Formula & Symmetry & System & Method & Mean atomic volume [Å3/atom] & experiment \\
\hline
K$_2$MgZrSe$_3$S & Pm, monoclinic & - & PET-OMat-S (machine-learned potential) & 26.0 & - \\
zirconium ruthenium silicide ZrRuSi & P-62m, hexagonal & - & r2SCAN & 15.9 & volume 15.78 Å³/atom (diffraction) \\
intermetallic YAu$_2$Ga$_2$ & P4/nmm, tetragonal & - & PBEsol & 19.2 & - \\
strontium tin sulfide SrSnS$_2$ & Amm2, orthorhombic & - & r2SCAN & 25.0 & - \\
yttrium scandium indium nitride YSc$_3$In$_2$N$_6$ & Amm2, orthorhombic & - & rSCAN & 12.4 & - \\
TiMnTe4 & C2/m & -0.8% biaxial strain in the (100) plane & r²SCAN+rVV10 & 27.1 & - \\
intermetallic CuCo$_5$ & Cmmm, orthorhombic & +0.75% biaxial strain in the (100) plane & PBEsol & 10.6 & - \\
intermetallic Nb$_5$Mo$_3$ & P4/mmm, tetragonal & - & LDA & 16.4 & - \\